{"compound": "wurtzite magnesium oxide", "system": "ε_biax = +1.5% in the (0001) plane", "method": "rigid-ion Morse (force field)", "E_strained − E_unstrained [meV per atom]": 0.647, "mean in-plane stress (negative in compression) [GPa]": -0.237}
{"compound": "monoclinic CsNaH2O2", "space_group": "Pm", "method": "SevenNet-l3i5+D3(BJ) (machine-learned potential)", "formation energy per atom [eV per atom]": -1.30}
{"compound": "NbWS4", "space_group": "P-6m2", "method": "PBE+D3(BJ)", "volume per atom [Å³ per atom]": 18.0}
{"compound": "NbMoGe2Si2", "space_group": "Pm", "system": "+1.5% biaxial strain in the (001) plane, other dimensions held", "method": "DFT (PBEsol)", "calculated energy gap [eV]": 0.00}
{"compound": "NaNbCl6", "system": "sheet, -3% biaxial strain in its plane", "method": "r2SCAN+D3(BJ)-ATM", "electron affinity [eV]": 5.32}
{"compound": "tetragonal Ba2LaCu2NbO8", "space_group": "P4/mmm", "method": "SCAN", "remark": "doubtful", "near-Fermi-level density of states (DOS, window half-width ≈ 0.4 eV) [states/eV per atom]": 0.134}
{"compound": "trigonal CsAu3SbCl", "space_group": "P3m1", "method": "DFT (PBEsol)", "electron effective mass [mₑ]": 0.20}
{"compound": "In4Se3S", "space_group": "P3m1", "system": "-1% biaxial strain in the (0001) plane", "method": "PBE+D3(BJ)", "ε_⊥ (normal to the (0001) plane) [%]": 0.664}
{"compound": "orthorhombic potassium nitrate (KNO3)", "space_group": "Pmmn", "system": "P21/c symmetry prior to optimization", "method": "PET-MAD-S 1.6+D3(BJ) (machine-learned potential)", "energy difference ΔE with respect to the Pnma phase [meV per atom]": 7.60}
{"compound": "rutile germanium dioxide", "method": "DFT (PBEsol)", "K_0 [GPa]": 230, "measured": "bulk modulus = 265 GPa (rutile)"}
{"compound": "rock-salt CsCl", "space_group": "Fm-3m", "system": "at 1 GPa", "method": "HSE06@PBE", "calculated E_g^dir [eV]": 6.399, "measured": "CsCl (Pm-3m) at ambient pressure: band gap = 8.3 eV"}
{"compound": "tetragonal HZO (HfZrO4)", "space_group": "P-4m2", "method": "HSE06 hybrid DFT", "calculated energy gap [eV]": 5.95}
{"compound": "orthorhombic TiVSi2", "space_group": "Pmmm", "method": "DFT (PBE)", "volume per atom [Å³ per atom]": 13.8}
{"compound": "tetragonal GaAl2Sb3", "space_group": "I-4m2", "system": "uniaxial strain ∥ [001]: +1%, transverse dimensions constant", "method": "DFT (PBEsol)", "mean distance to the closest neighbouring atom [Å]": 2.670, "shortest Al–neighbor distance in the first coordination shell [Å]": 2.676, "largest Al–ligand distance in the first coordination shell [Å]": 2.678}
{"compound": "zinc blende cadmium oxide", "system": "+2% biaxial strain parallel to (110), zero out-of-plane strain", "method": "DFT (PBEsol)", "remark": "without LO-TO splitting", "highest Γ-point phonon frequency [1/cm]": 313, "measured": "unstrained CdO (rocksalt, Fm-3m): highest zone-centre phonon = 262 cm⁻¹ (infrared measurements)"}
{"compound": "Ti2Pt2GeSi", "space_group": "R3m", "system": "+2% biaxial strain in the (11-20) plane, other dimensions held", "method": "PBE0", "calculated energy gap [eV]": 2.23}
{"compound": "InGaSe2", "space_group": "I222", "system": "+1% uniaxial strain along [010]", "method": "r2SCAN+rVV10", "calculated energy gap [eV]": 0.00}
{"compound": "cubic Pb2TiMnO6", "space_group": "Fm-3m", "method": "SevenNet-l3i5 (machine-learned potential)", "remark": "not the ground state", "isotropic aggregate V_P [km s⁻¹]": 5.456, "transverse wave speed c_T in a polycrystalline solid [km s⁻¹]": 2.978, "Debye temperature (elastic) [K]": 428.7}
{"compound": "rhombohedral scandium oxide (Sc2O3)", "space_group": "R-3c", "method": "MS2", "harmonic average of the effective mass of holes over crystal directions [mₑ]": 1.389}
{"compound": "orthorhombic tantalum pentoxide (Ta2O5)", "space_group": "Cmmm", "system": "uniaxially strained by -0.75% along [010]", "method": "DFT (PBEsol)", "lattice parameter a [Å]": 3.862, "cell parameter along the b axis [Å]": 12.92, "c-axis length [Å]": 3.866, "ρ [g/cc]": 7.609, "mean distance to the closest neighbouring atom [Å]": 1.934, "shortest Ta–neighbor distance in the first coordination shell [Å]": 1.897, "measured": "unstrained Ta2O5 (α, orthorhombic (low)): density = 8.3 g/cm³"}
{"compound": "HfZrSeS3O2", "system": "sheet", "method": "DFT-LDA", "harmonic average of the effective mass of holes over crystal directions [mₑ]": 0.340}
{"compound": "tetragonal BaMgHfZrO6", "space_group": "I-4", "method": "DFT-LDA", "remark": "doubtful: it includes the strain energy of another functional's geometry", "formation energy per atom [eV per atom]": -3.50}
{"compound": "trigonal Ga2AlAs3", "space_group": "P3m1", "method": "MACE-MPA-0 (machine-learned potential)", "polycrystalline shear modulus in the Voigt-Reuss-Hill approximation [GPa]": 34.05, "modulus of elasticity (Hill average) [GPa]": 88.11, "C11 [GPa]": 127.0, "C12 [GPa]": 49.73, "C13 [GPa]": 38.73, "C33 [GPa]": 132.7}
{"compound": "trigonal Mg2ZnO3", "space_group": "P3m1", "system": "P3m1 ordered phase, 33% dissimilar pairs", "method": "r2SCAN meta-GGA", "volume per atom [Å³ per atom]": 11.8}